1. monoclinic Pb2Ti4O9F2 (C2/m, no. 12), neutral O-site vacancy (site 3 of 5), periodic cell with 34 atoms: GGA-PBEsol calculated largest E_g near the Fermi energy 2.241 eV, calculated HOMO-LUMO energy gap ΔE_HL 0.000 eV; vs measured: undoped Pb2Ti4O9F2 (C2/m): band gap 3.0 eV (powder, UV-visible diffuse reflectance)
2. M-YTaO4 (C2/c, no. 15), K substitutional on Y, 1 in every 8 substituted: HSE calculated largest E_g near the Fermi energy 3.088 eV, calculated HOMO-LUMO energy gap ΔE_HL 2.218 eV, M_tot per cell 2 Bohr magnetons, highest spin magnetic moment among all atomic sites 0.702 Bohr magnetons; vs measured: undoped YTaO4 (C2/c): band gap 5.0 eV (transmittance)
3. monoclinic Ag2CO3 (P21/m, no. 11), Bi substitutional on Ag, 1 in every 12 substituted: DD-RSH-CAM calculated largest E_g near the Fermi energy 2.564 eV, calculated HOMO-LUMO energy gap ΔE_HL 2.564 eV; vs measured: undoped Ag2CO3 (monoclinic, P21/m): band gap 2.5 eV
4. rhombohedral Te4O9 (R-3, no. 148), Pd substitutional on Te (6-fold site), 1 in every 8 substituted: HSE calculated largest E_g near the Fermi energy 2.263 eV, calculated HOMO-LUMO energy gap ΔE_HL 0.000 eV, M_tot per cell 2 Bohr magnetons, highest spin magnetic moment among all atomic sites 0.206 Bohr magnetons
5. tetragonal Ba4Hf3O10 (I4/mmm, no. 139), Pb substitutional on Ba (9-fold site), 1 in every 8 substituted: GW (G0W0@PBEsol) calculated largest E_g near the Fermi energy 4.521 eV, calculated HOMO-LUMO energy gap ΔE_HL 4.521 eV
6. In2GaP3 (Cm), neutral P vacancy (site 1 of 6), 36-atom cell: HSE calculated largest E_g near the Fermi energy 0.737 eV, calculated HOMO-LUMO energy gap ΔE_HL 0.000 eV
7. hexagonal Na3Ca3InP4 (P63mc, no. 186), Li substitutional on Na, 1 in every 12 substituted: HSE calculated largest E_g near the Fermi energy 1.651 eV, calculated HOMO-LUMO energy gap ΔE_HL 1.651 eV
8. ordered PtS1.5Se0.5, neutral S on the Se site in a sheet, periodic cell with 36 atoms: HSEsol calculated largest E_g near the Fermi energy 2.414 eV, calculated HOMO-LUMO energy gap ΔE_HL 2.414 eV